{"formula": "Rb5CuSe3", "sg": "P-62m", "xc": "r2SCAN", "remark": "without LO-TO splitting", "ω_max(Γ) [cm⁻¹]": 174}
{"formula": "B3 AlAs", "case": "ε_biax = -4.5% in the (110) plane, all other strains zero", "xc": "PBEsol", "remark": "without LO-TO splitting", "ω_max(Γ) [cm⁻¹]": 393, "observed": "unstrained AlAs (zinc blende, F-43m): highest zone-centre phonon 363 cm⁻¹ (Raman)"}
{"formula": "ordered Ga0.5Al0.5P0.25Sb0.75", "sg": "P-4m2", "case": "in the Ga2Al2AsSb3 lattice", "xc": "PBEsol", "remark": "without LO-TO splitting", "ω_max(Γ) [cm⁻¹]": 340}
{"formula": "half-Heusler HfPtSn", "xc": "LDA", "remark": "without LO-TO splitting", "ω_max(Γ) [cm⁻¹]": 177}
{"formula": "Sr2CaGa3Ge3H3", "sg": "R3", "xc": "r2SCAN", "remark": "without LO-TO splitting", "ω_max(Γ) [cm⁻¹]": 1221}
{"formula": "cubic SrTiO3", "sg": "Pm-3m", "case": "uniaxial strain ∥ [111]: +1%", "xc": "LDA", "remark": "without LO-TO splitting", "ω_max(Γ) [cm⁻¹]": 557, "observed": "unstrained SrTiO3 (cubic perovskite, Pm-3m): highest zone-centre phonon 546.1 cm⁻¹ (single crystal, 300 K, FTIR reflectivity)"}
{"formula": "SnTiSe4", "sg": "P-3m1", "xc": "PBE+D3(BJ)", "remark": "without LO-TO splitting", "ω_max(Γ) [cm⁻¹]": 271}
{"formula": "ZrSSe", "sg": "P-3m1", "xc": "optB88-vdW", "remark": "without LO-TO splitting", "ω_max(Γ) [cm⁻¹]": 318}